Compound, Symmetry, System, observed, Functional, Remark, Result
Hf3V2Al3, P63/mcm, -, -, MACE-MPA-0 (machine-learned potential), -, min. optical phonon freq. at Γ (imag. as negative) 10.83 cm^-1
FeCo3, Pmmm, +2% uniaxial strain along [010], -, DFT (PBE), -, net magnetic moment μ 1.81 μB per atom
tetragonal Cd4O4SbY, P4/mmm, in the YCd4AsO4 lattice, -, DFT (PBE), -, single-crystal elastic constant C44 29.54 GPa; Poisson's ratio from the Hill-averaged bulk and shear moduli 0.357; longitudinal wave velocity of the polycrystalline aggregate 4.505 km s⁻¹; v_t (polycrystal) 2.122 km s⁻¹; Debye temperature from elastic constants 274.3 K
monoclinic AuMn, C2/m, -1.5% (100) biaxial strain, "unstrained AuMn (distorted CsCl type, P4/mmm): ordered moment 3.5 μB (for Mn)", DFT (PBE), -, density of electronic states g(E) within roughly 0.4 eV on either side of the Fermi level 0.780 states/eV per atom; maximum local spin moment 3.540 μ_B
trigonal B2Cl8Mg, P-3m1, -, -, SevenNet-0+D3(BJ) (machine-learned potential), -, ΔE_f -1.23 eV per atom
ScSbSeTe2, P21/m, -, -, SCAN, doubtful: it includes the strain energy of another functional's geometry, ΔE_f -0.86 eV per atom
hexagonal CoSb6Se2, P-62m, -, -, r2SCAN meta-GGA, -, ΔE_f 0.28 eV per atom
Ba2BiTaO6, Pmm2, "+3% uniaxial strain along [001], other dimensions held", -, DFT (PBE), -, directional harmonic mean hole mass ⟨1/m_h*⟩⁻¹ 1.144 m₀; elastic strain energy 3.373 meV/atom; σ_uniaxial (tensile > 0) 1.949 GPa
orthorhombic HfO5W, Pmn21, -1% (010) biaxial strain, -, DFT (PBE), -, average volume per atom 14.3 A^3/atom
tetragonal Mo2PdRu, P4/mmm, -, -, DFT (PBEsol), -, density of electronic states g(E) within roughly 0.4 eV on either side of the Fermi level 1.015 states/eV per atom
tetragonal AlFeLa2O6, P4/mmm, -, -, PBE+U, -, density of electronic states g(E) within roughly 0.2 eV on either side of the Fermi level 0.030 states/eV per atom; spin polarization near the Fermi level -5.56 %
rhombohedral CaNi4O8, R-3m, -2.4% (0001) biaxial strain, -, DFT-LDA, doubtful, density of electronic states g(E) within roughly 0.4 eV on either side of the Fermi level 0.526 states/eV per atom; spin polarization near the Fermi level 37.44 %
orthorhombic AlH3, Pnnm, uniaxially strained by +2% along [100], "AlH3 (Pnnm): a = 5.381, b = 7.356, c = 5.775 Å (synchrotron X-ray powder diffraction, on the paper's own axes); unstrained AlH3 (α, R-3c): density 1.477 g/cm³", DFT (PBEsol), -, a 5.528 Å; b lattice parameter 7.283 Å; c 5.741 Å; volumetric mass density 1.294 g/cm^3; mean nearest-neighbour distance 1.721 Å; distance from hydrogen to the closest atom in its first coordination shell 1.708 Å
tetragonal GeSi, I-4m2, "under uniaxial strain of +3% in the [110] direction, other dimensions fixed", -, MACE-MPA-0 (machine-learned potential), -, elastic strain energy 7.270 meV/atom; σ_uniaxial (tensile > 0) 3.505 GPa
rhombohedral AsMgPSi, R3m, +1.5% (0001) biaxial strain, -, LAK, -, density of electronic states g(E) within roughly 0.2 eV on either side of the Fermi level 0.145 states/eV per atom; elastic strain energy 3.877 meV/atom; direction-averaged in-plane stress σ_ip (positive for tension) 1.805 GPa
rhombohedral Al2AsSb, R3m, -, -, DFT-LDA, -, average volume per atom 25.3 A^3/atom
hexagonal NTi, P63/mmc, in the HfN lattice, -, RPBE, doubtful, mean carrier speed at the Fermi energy 2.804 10⁵ m/s
tetragonal InTi, P4/mmm, -, -, DFT-LDA, -, calculated band gap 0.00 eV
rhombohedral Cu3KO2, R-3m, -, -, WC, -, average volume per atom 16.2 A^3/atom
tetragonal NbO6ScSr2, P4/mmm, -, -, HSE06 hybrid DFT, -, calculated band gap 2.05 eV
rhombohedral CdSm2YZn4, R-3m, uniaxially strained by -3% along [0001], -, DFT-LDA, -, density of electronic states g(E) within roughly 0.2 eV on either side of the Fermi level 2.386 states/eV per atom; spin polarization near the Fermi level 76.83 %; maximum local spin moment 5.445 μ_B; elastic strain energy 6.710 meV/atom; σ_uniaxial (tensile > 0) -3.734 GPa
orthorhombic Al3O4, Imma, at a pressure of 3 GPa, -, DFT (PBE), -, average volume per atom 9.7 A^3/atom
GeI6Zn, -, free-standing 2D crystal, -, DFT (PBE), -, min. optical phonon freq. at Γ (imag. as negative) 31.36 cm^-1
cubic GaTbZn2, Fm-3m, -, -, DFT (PBEsol), -, ΔE_f -0.32 eV per atom